First-principles data

formula, symmetry, case, measured, functional, result
Ca₂SnGeTe₄, No. 65, -, -, r2SCAN+rVV10, shear elastic modulus 28 GPa; Young's modulus of elasticity 71 GPa
Sc₅O₆, No. 12, -, -, "phonons alone in r2SCAN, at 300 K", electronic mean free path ℓ at T = 300 K 4.0 nm
CuPt-ordered InGaSb₂, -, -, -, r2SCAN+rVV10, B_0 50 GPa
CaV₂O₅, No. 59, temperature: 300, -, "Boltzmann equation in PET-OMat, on a structure that the potential relaxed and DFT didn't", "average κ_L at 300 K (MLIP, BTE) 3.92 W/m·K; MLIP-BTE lattice thermal conductivity κ_L in the best-conducting direction at 300 K 5.03 W/m·K; lattice thermal conductivity along the least conductive direction at 300 K (BTE, machine-learned potential) 2.61 W/m·K; max-to-min anisotropy ratio of the phonon thermal conductivity at 300 K from BTE calculations with a machine-learned force field 1.93; MLIP-BTE average κ_lat at 300 K with no isotope scattering 3.94 W/m·K; mean relative phonon linewidth at 300 K (BTE, machine-learning potential) 2.38 %"
Sn₆SiO₈, No. 216, -, Sn6SiO8 (P63mc): volume = 18.77 Å³/atom (diffraction), r²SCAN, mean atomic volume 18.5 A^3/atom
ReGa₂Ge, No. 136, temperature: 300, -, Boltzmann equation in the hybrid HSE06, "directionally averaged HSE06 κ_L at 300 K 7.4 W/m·K; κ_L along the lowest-κ direction at 300 K (HSE06, BTE) 6.46 W/m·K; HSE06 Boltzmann-transport lattice thermal conductivity anisotropy (highest/lowest direction) at 300 K 1.23; average phonon linewidth-to-frequency ratio at 300 K from the Boltzmann transport equation with HSE06 0.95 %; proportion of lattice thermal conductivity due to interband phonon tunnelling at 300 K (Boltzmann transport, HSE06) 2.89 %"
CaBeF4, I41/a, "temperature: 100, mass of: Ca, mass: 88.9", -, "Boltzmann equation in the hybrid HSE06, with Ca's mass set to 88.9", "average lattice thermal conductivity at 100 K from the Boltzmann transport equation (HSE06, mass of one element changed) 10.97 W/m·K; lattice thermal conductivity along the most conductive direction at 100 K from the Boltzmann transport equation (HSE06, atomic mass of one element changed) 12.44 W/m·K; HSE06 Boltzmann-transport lattice thermal conductivity κ_l along the poorest-conducting direction at 100 K after mass substitution on one element 8.02 W/m·K; lattice thermal conductivity anisotropy ratio κ_max/κ_min at 100 K (BTE, HSE06, one element's mass changed) 1.55; directionally averaged lattice thermal conductivity of the isotopically pure crystal at 100 K from the Boltzmann transport equation using HSE06, with an altered atomic mass for one element 11.19 W/m·K; mean frequency-normalised phonon broadening at 100 K from HSE06 Boltzmann transport with one element's atomic mass artificially changed 0.61 %"
La₃AlTe₆, No. 36, -, -, r²SCAN, mean atomic volume 36.5 A^3/atom
ZnGeSe₃, No. 20, "wavelength: 470, thickness: 500, diameter: 20, bias: 1.2, gap: HSE06, bands: semilocal", -, "HSE06, with r2SCAN's spin-orbit correction", calculated energy gap of the photodiode's absorbing layer 2.26 eV
ilmenite KSbO₃, -, -, -, HSE, calculated band gap E_g 4.72 eV
Sb2S5, P21, -, -, DD-RSH-CAM with spin-orbit coupling, calculated lowest direct band-to-band transition energy minus band gap in DD-RSH-CAM 0.44 eV
Ta(BO₃)(TeO₃), No. 159, -, -, r2SCAN+rVV10, D_calc 6.07 g/cm3; cohesive energy E_c 6.11 eV per atom